DFT results

TiZrSe4 (P2/m, #10), neutral Zr self-interstitial (Zr_{i}), 24-atom simulation cell, +2.4% equibiaxial strain parallel to (100) / PBE+D3(BJ) / greatest distance moved by any host atom: 0.171 Å
pyrochroite H2MnO2, two-dimensional (2D) nanosheet, thickness of 3 layers / rev-vdW-DF2 (remark: not the ground state) / EA: 2.00 eV
Pt2Zr2GeSi (R3m, #160) / GGA-PBEsol / electron effective mass: 1.14 m₀
GaIn3As4 (P-43m, #215), Pb at the Ga position (Pb_{Ga}), substituted fraction x = 1/4 / LAK (remark: doubtful: it includes the strain energy of another functional's geometry) / substitution energy E_sub: 1.33 eV
GeIn2Te4 (R-3m, #166), two-dimensional (2D) nanosheet, thickness of 2 layers / rev-vdW-DF2 / WF: 5.35 eV
La2CoNi7Zn2 (P-6m2) / PET-OMat-S (machine-learned potential) / V/N: 14.8 A^3/atom
3R-NbSe2, two-dimensional (2D) nanosheet, thickness 1 layer / PBE+D3(BJ) / near-Fermi-level density of states (DOS, window half-width ≈ 0.2 eV): 0.889 states/eV per atom
α-Ga2O3 / GGA-PBE / cell parameter a: 5.066 Å / lattice parameter c: 13.64 Å [measured: a = 4.982, c = 13.439 Å (corundum)]
Ti2Zr (P6/mmm, #191) / GGA-PBEsol / cell parameter a: 4.653 Å / lattice parameter c: 2.975 Å
SnMn3 (P6_3/mmc, #194), (0001) surface, 8.6 Å thick layer / PET-OMat-S (machine-learned potential) / surface energy γ: 1.29 J m-2
La3Si3Sb (P-6m2), Sn substituting for Sb, 1 in 4 / GGA-PBEsol / near-Fermi-level density of states (DOS, window half-width ≈ 0.4 eV): 0.513 states/eV per atom
Ti3WC4 (R-3m, #166), Zr at the Ti position (Zr_{Ti}) (site 2 of 2), substituted fraction x = 1/12 / r2SCAN+SOC / substitution energy E_sub: 0.57 eV
PdAgLi2 (Fm-3m, #225) / vdW-DF-cx / calculated Eg: 0.00 eV
Ag3Zn (P6_3/mmc, #194), Cu at the Zn position (Cu_{Zn}), 16.7% Cu-doped / LDA (VWN) (remark: doubtful) / near-Fermi-level density of states (DOS, window half-width ≈ 0.4 eV): 0.267 states/eV per atom
Nb2TaN3 (P-6m2, #187), neutral N self-interstitial (N_{i}), 24-atom host supercell, chemical potentials taken from the elemental phases / PET-MAD-S 1.6 (machine-learned potential) / defect formation energy: 4.61 eV
CuAl (P-6m2, #187) / r²SCAN / cell parameter a: 2.747 Å / lattice parameter c: 4.056 Å
Ni2In3 (P-3m1) / GGA-PBEsol / V/N: 17.3 A^3/atom [measured: volume = 17.65 Å³/atom (diffraction)]
galena (PbS) (Fm-3m), (001) surface, 11.9 Å film / LDA / calculated Eg: 1.29 eV [measured: bulk PbS (Fm-3m): band gap = 0.41 eV (direct)]
Ga2SeS (Pmn2_1, #31), (100) surface, 3.7 Å thick layer / LDA / ionisation energy: 5.87 eV
As4Se3S3, two-dimensional (2D) nanosheet / HSE06 (remark: doubtful: it includes the strain energy of another functional's geometry) / mixing energy relative to isostructural As2S3 and As2Se3 sheets: 2.367 meV atom⁻¹
In2Sc3N5 (I4/mmm, #139) / PET-MAD-S 1.6 (machine-learned potential) / arithmetic mean of the Voigt and Reuss shear moduli: 128.6 GPa / VRH-averaged elastic modulus E: 315.0 GPa / C11: 387.1 GPa / C12: 68.53 GPa / C13: 120.7 GPa / C33: 321.4 GPa
In3P2Sb (I-4m2, #119), (100) surface, 4.3 Å thick layer / HSE06+D3(BJ) / ionisation energy: 5.10 eV
Si3CGe2 (Cm, #8), As at the Ge position (As_{Ge}) (site 4 of 4), 25% As-doped / GGA-PBEsol / near-Fermi-level density of states (DOS, window half-width ≈ 0.4 eV): 0.194 states/eV per atom
chalcopyrite MgSiN2 (I-42d, #122), neutral vacant Mg site (Va_{Mg}), 32-atom host supercell, chemical potentials taken from the elemental phases / MACE-MPA-0 (machine-learned potential) / defect formation energy: 5.32 eV
wurtzite MgTe, (10-10) surface, 15.8 Å thick layer / MACE-MPA-0 (machine-learned potential) / surface energy γ: 0.29 J m-2
half-Heusler FeTaSb, (110) surface, 6.3 Å thick layer / GGA-PBE (remark: doubtful) / WF: 4.19 eV
Mo2Ti2CN (I-4m2, #119) / GGA-PBE (remark: without LO-TO splitting) / highest optical phonon frequency at Γ: 734 1/cm
AlScInN3 (P3m1, #156) / GGA-PBE / calculated widest band gap in the vicinity of the Fermi level: 1.671 eV / calculated HOMO-LUMO energy gap ΔEHL: 1.671 eV
Cd2Zn2S3Se (P3m1), neutral S vacancy (next to 4 Cd), 32-atom cell / HSE06@PBE / calculated widest band gap in the vicinity of the Fermi level: 2.054 eV / calculated HOMO-LUMO energy gap ΔEHL: 2.054 eV
bcc In, (001) surface, 9.3 Å thick layer / LDA (remark: doubtful) / near-Fermi-level density of states (DOS, window half-width ≈ 0.2 eV): 0.480 states/eV per atom
HgAg2Sr (Cmcm, #63), (001) surface, 11.3 Å thick layer / PET-OMAD-S (machine-learned potential) / surface energy γ: 0.74 J m-2
Ba2Mg (I4/mcm), (101) surface, 14.0 Å film / GGA-PBEsol / WF: 2.52 eV